DFT results

formula; space group; case; method; mean atomic volume [Å^3/atom]; experiment
palladium(II) sulfide; P6_3/mmc; -; LDA; 15.4; PdS (P42/m): volume 17.08 Å³/atom (diffraction)
Ba4BiI5; Immm; -; PET-OMat-S+D3(BJ) (machine-learned potential); 48.3; -
ordered In0.4Ga0.6As0.4Sb0.6; R3m; -; r²SCAN; 28.8; -
Ba3Ga2O6; I4/mmm; at 10 GPa; r²SCAN; 14.3; -
KLaZr2O6; Amm2; -; PBEsol; 14.0; -
ordered Cd0.5Hg0.5VO3; P1; P1 configuration, 50% heteroatomic pairs; PBEsol; 18.4; -
AuAgCo6In4; P3m1; -; r²SCAN; 15.5; -
Pt2SeO; P4/mmm; -; MACE-MPA-0 (machine-learned potential); 15.5; -
TlAlF6; R-3; -; SevenNet-0 (machine-learned potential); 13.7; -
U2Co3Si; P6_3/mmc; under biaxial strain of +3.6% in the (0001) plane; MACE-MPA-0 (machine-learned potential); 14.5; -
Ta2NiMo6; C2/m; -; HSE12s; 15.5; -
perovskite MgGeO3; Pnma; -; MACE-MPA-0+D3(BJ) (machine-learned potential); 9.3; MgGeO3 (C2/c): volume 10.88 Å³/atom (293 K, diffraction)